DFT results

formula	space group	case	method	remark	result	lab value
low cristobalite (SiO$_{2}$)	-	-	PBEsol	-	average electron effective mass 0.54 m₀	SiO2 (amorphous): electron mass = 0.5 m_e (film, tunnelling effective mass, thermally grown thin oxide, Fowler-Nordheim tunnelling)
rock salt TiC	Fm$\bar{3}$m	(001) in-plane biaxial strain of +0.8%	PBEsol	-	theoretical density 4.965 g/cm³; mean distance to the closest neighbouring atom 2.139 Å; smallest first-neighbour distance of carbon 2.139 Å; distance from C to its farthest first-shell neighbor 2.164 Å; strain perpendicular to the (001) plane -0.364 %	unstrained TiC (face-centred cubic, Fm-3m): density = 4.93 g/cm³ (298 K)
Cu	Fm-3m	+0.75% biaxial strain in the (001) plane	RPBE	-	mean density of states in a window of roughly ±0.2 eV centred on E$_{F}$ 0.300 states/eV per atom; average Fermi velocity 11.17 10⁵ m/s; direction-averaged Drude plasma frequency 8.957 eV; unscreened plasma energy in the basal plane 8.964 eV; Drude ħω_p (c-axis component) 8.941 eV; ⟨ρλ⟩ (orientational average) 6.940 10⁻¹⁶ Ω m²	unstrained Cu (Fm-3m): plasma energy = 8.4 eV (300 K, infrared Drude fit), plasma energy = 8.8 eV (Drude fit to optical data), plasma energy = 8.7 eV (Drude fit with constant interband permittivity)
tetragonal Li$_{2}$CN$_{2}$	I4/mmm	-	PBEsol	-	bulk modulus K 52 GPa	-
rhombohedral ZrNCl	R$\bar{3}$m	at p = 1.5 GPa	PBE+D3(BJ)	without LO-TO splitting	highest Γ-point phonon frequency 607 cm^-1	ZrNCl (R-3m) at ambient pressure: highest zone-centre phonon = 605 cm⁻¹ (Raman scattering)
rutile ZnF2	P42/mnm	-	PBEsol	-	average volume per atom 11.6 A^3/atom	volume = 11.56 Å³/atom (293 K, diffraction)
tetragonal TiAgCuAl	P4mm	-	EAM (force field)	-	average volume per atom 16.1 A^3/atom	-
orthorhombic Sn$_{3}$GeO$_{8}$	Immm	-	PBE	-	average volume per atom 11.9 A^3/atom	-
MoPt	Pmma	+2.25% biaxial strain in the (010) plane	PBEsol	-	EPC constant λ 0.563; electron mean free path (EMFP) at 300 K 5.255 nm	-
trigonal CdZnS$_{2}$	P3m1	-	PBE0@PBE	-	theoretical smallest direct gap 3.170 eV	-
hexagonal NaNbSe$_{2}$	P6$_{3}$/mmc	-	PET-MAD-S 1.6 (machine-learned potential)	-	average volume per atom 20.4 A^3/atom	volume = 20.10 Å³/atom (diffraction)
α-AlF$_{3}$	R$\bar{3}$c	-	PET-MAD-S 1.6+D3(BJ) (machine-learned potential)	-	min. optical phonon freq. at Γ (imag. as negative) 138.4 cm^-1; average lattice thermal conductivity at 300 K 20.41 W/m·K; lattice contribution to the thermal conductivity normal to the c axis at 300 K 17.48 W/m·K; c-axis component of the lattice thermal conductivity tensor at 300 K 26.25 W/m·K; lattice thermal conductivity (κ$_{xx}$ + κ$_{yy}$ + κ$_{zz}$)/3 at 300 K with one isotope per element 20.41 W/m·K	AlF3 (phase not stated): thermal conductivity = 0.31 W/(m K) (cross-plane, 0.194-0.544 um film on sapphire)